Computed values

LaZnSi (I4_1md) / r²SCAN / phonon-limited basal-plane resistivity at room temperature 157.1 μΩ·cm / c-axis electron-phonon resistivity at room temperature 160.2 μΩ·cm / electron-phonon coupling constant λ 1.577 / mean free path of electrons at room temperature 1.862 nm
ScNbO4 (P2_1/c) / RS-DDH / theoretical VBM–CBM gap 3.77 eV; vs experimental value: ScNbO4 (monoclinic wolframite-type, P2/c): band gap 4.8 eV (powder, UV-vis diffuse reflectance)
Ca2SiGeO6 (Fm-3m) / r2SCAN+D3(BJ) (remark: doubtful) / harmonic mean of the directional hole effective masses 0.907 m_0
ordered ZnS0.25Se0.75 (Cm), -1.5% biaxial strain in the (001) plane / TASK / theoretical VBM–CBM gap 3.00 eV